C3H7NNiO7 (P212121): calculated and measured properties

### Volume
| source | value | notes |
|---|---|---|
| r2SCAN+U+rVV10 | 9.72 Å³/atom | calculated |
| experiment | 9.93 Å³/atom | 293 K, diffraction |